Crystal & Symmetry & System & Theory & Remark & Result & lab value \\
\hline
titanium trisulfide (TiS$_{3}$) & P2$_{1}$/m, No. 11 & (001) biaxial strain, ε$_{∥}$ = -1% & HSE06 & - & calculated largest E$_{g}$ near the Fermi energy 0.951 eV; calculated highest occupied to lowest unoccupied eigenvalue gap 0.951 eV & unstrained TiS3 (P21/m): band gap 1.07 eV (optical absorption) \\
zinc germanium nitride (ZnGeN$_{2}$) & P2$_{1}$/c, No. 14 & - & HSE06@PBE & - & calculated lowest direct bandgap 2.934 eV & ZnGeN2 (Pna21): band gap 3.4 eV (vapor-liquid-solid grown, photoluminescence) \\
AlInPSb & R3m, No. 160 & neutral vacancy on the Al sublattice (VAl), 28-atom cell, μ$_{i}$ = μ$_{i}$(pure element) & WC & doubtful: it includes the strain energy of another functional's geometry & E$_{f}$ 2.67 eV & - \\
Al$_{4}$InSb$_{5}$ & P1, No. 1 & neutral vacancy on the Sb sublattice (VSb) (site 3 of 5), 30-site supercell & PBEsol & - & mean outward relaxation of the nearest neighbours around the defect -0.675 angstrom; maximum displacement of a host atom from its unrelaxed position 2.830 angstrom & - \\